Calculated properties

Q: What does r2SCAN meta-GGA give for ZnGd2Sb4 [P-4m2]?
A: The bulk modulus is 63 GPa.

Task: estimate the r2SCANh result for Re2CdO8 [P-3m1].
Answer: calculated bandgap 5.67 eV

Task: estimate the r2SCAN+rVV10 result for LaI2 [P2_1/m].
Answer: maximum atomic magnetic moment μ_max 0.40 μB, net magnetization 0.00 T and energy gain of the FM state over the most stable alternative spin configuration -4 meV per magnetic atom

Q: What does r2SCAN+rVV10 give for BaPt [Fm-3m] (no spin)?
A: The formation enthalpy is -0.69 eV atom⁻¹.

Task: estimate the r2SCAN+U result for TiMn4O6 [I-4].
Answer: calculated bandgap 2.13 eV

Task: estimate the DFT (PBE) result for Sc4NiBN4 [P4/nmm].
Answer: G-modulus 134 GPa and Young's modulus of elasticity 328 GPa

Task: estimate the r2SCAN+U result for Pd3Ni2Rb5F15 [P4/mmm].
Answer: crystal density 5.10 g/cc and ΔE vs. competing phases 9 meV per atom

Task: estimate the DFT (PBE) result for Hf3N4 [R-3].
Answer: net magnetic moment μ 0.00 μB per atom

Task: estimate the r2SCAN meta-GGA result for ZnNaN [P2_13].
Answer: net magnetic moment μ 0.00 μB per atom

Task: estimate the DD-r2SCANH result for Be2MgN2 [P-3m1].
Answer: offset of the lowest direct gap above the band gap computed with DD-r²SCANH 1.18 eV

Q: What does r2SCAN+U give for InFeCs2F6 [Fm-3m]?
A: The volume per atom is 19.3 Å³ per atom.

Q: What does HSE06 hybrid DFT give for Y2Se2S [P2_1/m]?
A: The calculated bandgap is 2.13 eV.

Q: What does DFT (PBE) give for Na2SO4 [Cmcm]?
A: The crystal density is 2.58 g/cc, the ΔE vs. competing phases is 4 meV per atom and the atomization energy per atom is 4.32 eV atom⁻¹.
Experiment gives it a density of 2.697 g/cm³ (III, 298 K). Experiment gives Na2SO4 (Fddd) a cohesive energy of 2877.2 kJ/mol, or 4.26 eV per atom (enthalpy of atomisation at 298.15 K).

Task: estimate the r2SCAN meta-GGA result for MgRbSeBr [Pca2_1].
Answer: calculated smallest valence-to-conduction band separation at the same k-point 2.78 eV

Q: What does r2SCAN meta-GGA give for LaCsO2 [P6_3/mmc]?
A: The net magnetic moment μ is 0.00 μB per atom.

Task: estimate the PBE+U linear response, mean field result for PdCoRb2F6 [Fm-3m] (transition: Curie).
Answer: mean-field Curie temperature from linear-response theory 446 K

Task: estimate the DFT (PBE) result for Zn14La5 [Cmmm].
Answer: net magnetic moment μ 0.00 μB per atom

Q: What does r2SCAN meta-GGA give for Heusler Ru2NbGa [Fm-3m]?
A: The crystal density is 10.38 g/cc, the atomization energy per atom is 6.05 eV atom⁻¹ and the Fermi-level density of states is 0.043 per eV per atom.

Q: What does PBE+D3 give for P4O8 [C2/c]?
A: The crystal density is 2.49 g/cc.
As measured, P4O8 (phase not stated) has a density of 2.54 g/cm³ (294 K, orthorhombic).

Task: estimate the r2SCAN+U result for CoAgF5 [P2/m].
Answer: net magnetic moment μ 0.00 μB per atom

Q: What does r2SCAN+D4 give for AgI [P-3m1]?
A: The formation enthalpy is -0.29 eV atom⁻¹.
As measured, AgI (P63mc) has a formation enthalpy of -62 kJ/mol (at 298 K, from a thermochemical table).

Q: What does HSE06 hybrid DFT give for NiMgO2 [P2/m]?
A: The band gap narrowing due to parallel spin alignment (HSE06) is 0.74 eV and the HSE06 band gap in the ferromagnetic state is 4.31 eV.

Q: What does r2SCAN+U give for VScFe2O6 [R3]?
A: The volume per atom is 10.5 Å³ per atom.

Task: estimate the r2SCAN meta-GGA result for Cs2Ag3HfF12 [R-3m].
Answer: formation enthalpy -2.49 eV atom⁻¹

Task: estimate the r2SCAN meta-GGA result for Cr3Li2O6 [C2/m].
Answer: maximum atomic magnetic moment μ_max 2.17 μB, net magnetization 0.00 T, unsigned degree of spin polarisation at EF 0.0 % and energy gain of the FM state over the most stable alternative spin configuration -5 meV per magnetic atom

Task: estimate the DFT (PBE) result for YPt2Al [Fm-3m].
Answer: formation enthalpy -0.99 eV atom⁻¹

Q: What does r2SCAN meta-GGA give for Cs2BaGe4 [P3m1]?
A: The formation enthalpy is -0.27 eV atom⁻¹.

Q: What does r2SCAN meta-GGA give for Bi2Pt [P6_3/mmc]?
A: The calculated bandgap is 0.00 eV.
In experiments on Bi2Pt (phase not stated), the band gap is 0 eV (a metal, no gap).

Q: What does r2SCAN+D4 give for PCl5O4 [I-4]?
A: The volume per atom is 20.0 Å³ per atom.

Q: What does a study of an altermagnet's splitting in HSE06 (with r2SCAN's k-mesh correction) give for ZrCu3Ba4O9 [Pm-3n] (remark: from a coarse k-mesh)?
A: The average altermagnetic spin splitting (HSE06) is 0.021 eV.

Task: estimate the DFT (PBEsol) result for AlRh2Li [Fm-3m].
Answer: net magnetic moment μ 0.00 μB per atom

Q: What does HSEsol give for K2NiF4-type ZnRb2F4 [I4/mmm]?
A: The calculated bandgap is 6.73 eV.